DFT results

beta-Si3N4 was studied in DFT-PBEsol (remark: without LO-TO splitting), where its highest-frequency Γ mode without LO–TO splitting equals 1041 cm^-1. In the lab, it shows a highest zone-centre phonon of 1045 cm⁻¹ (beta, ceramic, 300 K, micro-Raman). Within DFT-PBEsol, Hg4S2SeTe (P1) (Cm order with 46% unlike pairs) is found to have a lattice parameter a of 4.314 Å, a b-axis length of 7.478 Å, a lattice constant c of 7.502 Å, a crystal density of 7.802 g cm⁻³ and a mean NN distance of 2.593 Å. Within DFT (LDA), trigonal MgHgO2 (P3m1) is found to have a formation energy per atom of -1.66 eV/atom. orthorhombic Na2TeO3 (Pma2) was studied in rVV10, where its calculated E_g equals 2.37 eV. Within PBE0@PBE, w-BN (P6_3mc) (uniaxial strain ε = +2% along [0001]) is found to have a calculated E_g of 7.20 eV. Experimentally, unstrained BN (hexagonal, P63/mmc) has a band gap of 5.9 eV (direct). Within DFT-r2SCAN, monoclinic WTa5Cr2N8 (C2/m) (NM calculation) is found to have a near-Fermi-level density of states (DOS, window half-width ≈ 0.4 eV) of 0.432 states/eV per atom and an energy difference ΔE relative to the ferromagnetically initialised solution of 351.7 meV per Cr atom. trigonal Cd2ZnSe3 (P3m1) ((11-20) plane strained biaxially by +0.75%) was studied in DFT-PBEsol, where its hole conductivity effective mass (directional harmonic mean) equals 0.176 m₀, its E_strain equals 0.627 meV/atom and its average in-plane stress (tensile positive) equals 0.626 GPa. Within optB88-vdW, a 2D sheet of AlGaCuS4 (remark: doubtful) is found to have a work function of 6.76 eV. Ru2CoNiSi8 (R3m) was studied in DFT-r2SCAN, where its near-Fermi-level density of states (DOS, window half-width ≈ 0.4 eV) equals 0.322 states/eV per atom. cubic SrSn3Te4 (Pm-3m) was studied in DFT-PBE, where its formation energy per atom equals -0.64 eV/atom. Within SevenNet-l3i5 (machine-learned potential), PdNi3Si4 (Pm) is found to have a G_VRH of 43.39 GPa and a Young's modulus (Voigt–Reuss–Hill average) of 119.6 GPa. hexagonal CsHgBr3 (P6_3mc) was studied in DFT-PBE (remark: doubtful: it includes the strain energy of another functional's geometry), where its total-energy difference E − E_Pm-3m equals -5.69 meV/atom. zinc-blende GaN (F-43m) (ε_biax = +2.4% in the (001) plane, all other strains zero) was studied in DFT-PBEsol, where its E_strain equals 15.85 meV/atom and its average in-plane stress (tensile positive) equals 9.023 GPa. Within DFT-PBEsol, monoclinic Co3NiGe2 (Pm) (+1.5% [100]/[010] shear strain) is found to have a near-Fermi-level density of states (DOS, window half-width ≈ 0.4 eV) of 0.941 states/eV per atom, a spin polarization ratio near the Fermi energy of -24.33 %, a largest on-site spin moment of 0.654 μB, an E_strain of 0.697 meV/atom and a shear stress σ_s of 1.316 GPa. orthorhombic LaTaN2O (Fmmm) was studied in DFT-r2SCAN, where its cell volume per atom equals 13.2 Å³/atom. 1T-PtSe2 (P-3m1) (+3% biaxial strain in the (0001) plane) was studied in PBE+D3(BJ) (remark: without LO-TO splitting), where its highest-frequency Γ mode without LO–TO splitting equals 208 cm^-1. monoclinic Ge2STe (Cm) (uniaxial strain ε = -1.2% along [100]) was studied in DFT-PBE (remark: doubtful), where its conduction-band effective mass equals 0.19 m₀. tetragonal Ti4CoNiCu2 (P4mm) (ε_biax = +3.6% in the (110) plane, all other strains zero) was studied in DFT-r2SCAN, where its calculated E_g equals 0.00 eV. Within DFT (LDA), InCuO (Cmme) is found to have a formation energy per atom of -0.60 eV/atom. PtNi3Cu2Al4 (P3m1) was studied in DFT-r2SCAN (remark: doubtful: it includes the strain energy of another functional's geometry), where its formation energy per atom equals -0.46 eV/atom. hexagonal Mn6IrAu (P-6m2) was studied in DFT-r2SCAN (remark: doubtful: a missing or small moment may come from starting with too little spin, or none), where its formation energy per atom equals 0.34 eV/atom. hexagonal HfMn2 (P6_3/mmc) ((11-20) plane strained biaxially by +2%) was studied in PET-MAD-S 1.6 (machine-learned potential), where its E_strain equals 6.275 meV/atom and its average in-plane stress (tensile positive) equals 3.942 GPa. Ba2SrSn3O9 (Cmmm) was studied in DFT-PBEsol, where its calculated E_g equals 0.97 eV. Within DFT-PBEsol, hexagonal WReS4 (P-6m2) (at the lattice parameters of WReSe4) is found to have a near-Fermi-level density of states (DOS, window half-width ≈ 0.2 eV) of 0.407 states/eV per atom.